First-principles data

According to DFT (r2SCAN), AgBiP2S6 (space group P-1) has a b of 7.343 Å, a cell length c of 9.809 Å, an α of 93.85 deg, an interaxial angle β of 90.34 deg and an interaxial angle gamma of 96.10 deg. Measurements on it find a = 6.383, b = 7.144, c = 9.537 Å (single crystal, 298 K, single-crystal X-ray diffraction, on the paper's own axes).

At the DFT-PBEsol level, Cs2CO3 (space group P21/c) shows a b of 10.293 Å, a cell length c of 8.022 Å and an interaxial angle β of 96.27 deg.

According to DFT-PBE, NaGe3P3 (space group Pmc21) has a b of 8.503 Å and a cell length c of 10.536 Å. In experiments on it, a = 3.628, b = 8.407, c = 10.332 Å (93 K, diffraction, on the paper's own axes).

According to DFT-PBEsol, Li(H2SeO3)(HSeO3) (space group Pc) has a b of 7.897 Å, a cell length c of 6.989 Å and an interaxial angle β of 122.41 deg.

According to DFT-PBEsol, K2SiO3 (space group P21/c) has a b of 12.793 Å, a cell length c of 15.675 Å and an interaxial angle β of 107.12 deg.

According to DFT-PBEsol, Mn3B4 (space group Immm) has a b of 2.933 Å and a cell length c of 12.557 Å. When Mn3B4 (Immm) is measured, a = 2.96, b = 3.032, c = 12.86 Å (diffraction, on the paper's own axes).

According to DFT (r2SCAN), GdSi (space group Pnma) has a b of 3.880 Å and a cell length c of 5.765 Å. Measurements on GdSi (Pnma) find a = 7.973, b = 3.858, c = 5.753 Å (diffraction, on the paper's own axes).

According to DFT-PBE, huebnerite MnWO4 has a b of 5.814 Å, a cell length c of 5.015 Å and an interaxial angle β of 91.09 deg. Experiment gives MnWO4 (P2/c) a = 4.83, b = 5.76, c = 4.998 Å (300 K, neutron powder diffraction, on the paper's own axes).